According to HSE, perovskite RbMnF3 (Pm-3m) (on the r2SCAN+U structure) (remark: on the structure from r²SCAN+U) has an electronic dielectric constant of 2.26. Experiment gives it an electronic permittivity of 2.09 (single crystal, infrared reflectivity at room temperature). At the BEEF-vdW, with its ensemble's spread level, Cr7C3 (Pnma) shows a formation energy from the elements of -0.07 eV/atom. In experiments on it, the formation enthalpy is -149.2 kJ/mol (298 K, adiabatic oxygen combustion calorimetry). At the rev-vdW-DF2 level, C15 HfZn2 shows a magnetization M of 0.21 μB per atom. At the DFT-LDA level, EuAuSb (P63/mmc) shows a Eu spin magnetic moment m_s of 6.80 Bohr magnetons.